Calculated properties

Pt₂Ni₂SiGe₃ (space group No. 6), uniaxial strain ε = +3.6% along [010]; PET-OMat-S (machine-learned potential); energy relative to the unstrained cell: 3.726 meV/atom; uniaxial stress, positive in tension: 2.351 GPa
MnFe₃Pt₂Pd₂ intermetallic (space group No. 47); PBE; density of states within about 0.2 eV of the Fermi level: 1.082 states/eV per atom; spin polarisation near the Fermi level: -44.34 %; largest spin moment on one atom: 3.267 μB
V₆AlSiC₄ (space group No. 187); PBEsol; density of states within about 0.4 eV of the Fermi level: 0.558 states/eV per atom
ZnCd2F2Br4 (space group P4/mmm); LDA; energy relative to the I4/mmm order: -40.99 meV/atom
TiHf₂S₄Se₂ (space group No. 164); AM05 (remark: doubtful: it includes the strain energy of another functional's geometry); energy of formation: -1.4 eV per atom
ScHfZr₃AlN₂ (space group No. 156); SevenNet-0 (machine-learned potential); energy of formation: -1.0 eV per atom
cubic CsPbF₃; HSE06; calculated band gap: 3.8 eV
strontium calcium tantalum oxide (SrCaTa₂O₆) (space group No. 38); PBE; energy of formation: -2.8 eV per atom
Na2NiO2 (space group Cmc21); PBE; volume: 12 Å³ per atom [experiment: volume = 11.84 Å³/atom (diffraction)]
hafnium zirconium sulfide (HfZrS₄), atomically thin sheet; PBE; hole mass (harmonic mean over directions): 0.263 m_e
platinum titanium silicide (Pt₄TiSi₃) (space group No. 6), ε_biax = -0.8% in the (010) plane; MACE-MPA-0 (machine-learned potential); volume: 16 Å³ per atom
ZrSi₃O₈ (space group No. 42); r²SCAN; density: 2.052 g/cm³; mean distance to the nearest neighbour: 1.638 Å; lattice constant a: 5.447 Å; lattice constant b: 12.93 Å; lattice constant c: 13.96 Å; mean distance from the Zr site to its 4 nearest neighbours: 1.943 Å